| Formula | Space group | Method | Atomic volume [Å³ per atom] | lab value |
|---|---|---|---|---|
| ordered MgBeTe0.5Se1.5 | C2 | DFT-HSE06 | 23 | - |
| AlSi2P5 | Cc | DFT-r2SCAN | 17 | - |
| MnCoRhGe | F-43m | DFT-PBE | 13 | - |
| NdThGeP | I4_1md | DFT-r2SCAN | 27 | - |
| ordered Rb1.5Li0.5S | P2_1/m | DFT-r2SCAN | 31 | - |
| SBr2 | I-42d | r²SCAN+rVV10 | 30 | - |
| FeGa2S4 | P-3m1 | r²SCAN+rVV10 | 20 | volume 19.91 Å³/atom (diffraction) |
| HfWCo | Imma | DFT-r2SCAN | 16 | - |
| antiperovskite Ca3BiN | - | DFT-PBE | 24 | volume 23.36 Å³/atom (diffraction) |
| Ca4OI6 | P6_3mc | r²SCAN+rVV10 | 31 | - |
| rhombohedral RbGeI3 | R3m | DFT-r2SCAN | 44 | RbGeI3 (Pm-3m): volume 43.07 Å³/atom (diffraction) |
| TaTeI3 | C2/m | r²SCAN+D4 | 36 | - |
| CsNa2Au3As2 | R-3m | r²SCAN+rVV10 | 25 | - |
| Ba2Ac3As4 | R-3m | DFT-r2SCAN | 40 | - |
| Cs3MoO3 | C2/m | DFT-r2SCAN | 24 | - |
| ordered K0.5Na0.5NbO3 | Pm | DFT-r2SCAN | 13 | - |
| KHgScTe3 | R3m | r²SCAN+rVV10 | 33 | - |
| Rb2ZnFeO4 | I-4 | DFT-PBE | 17 | - |
| Sr6Sb3Cl | R-3c | r²SCAN+rVV10 | 36 | - |
| Li2USe2 | I4/mmm | DFT-PBE | 19 | - |
| LaMn6O12 | R-3 | r²SCAN+U | 10 | - |
| TmAu2 | Imma | DFT-PBE | 22 | TmAu2 (I4/mmm): volume 19.69 Å³/atom (diffraction) |
| RbMn4AsSe3 | Amm2 | DFT-r2SCAN | 29 | - |
| Ti2Fe3Al2 | P6/mmm | DFT-PBE | 14 | - |